DFT results

## As₂Ga₄PSb in Cm
GGA-PBEsol results
wavenumber of the lowest-lying optical phonon at the Brillouin zone centre (negative if imaginary): 47.37 cm⁻¹

## scandium cobalt germanide (ScCoGe) in Pnma
GGA-PBE results
volume per atom: 15 Å^3/atom

## monoclinic hafnium oxide, +1.8% shear strain between [001] and [010]
optB88-vdW results
computed direct band gap: 4.147 eV
experimental value: unstrained HfO2 (monoclinic, P21/c): smallest direct gap = 5.61 eV (powder, 300 K, diffuse reflectance)

## As₂B₃Ga₂N₃ in Cm, at 6 GPa
GGA-PBE results
volume per atom: 11 Å^3/atom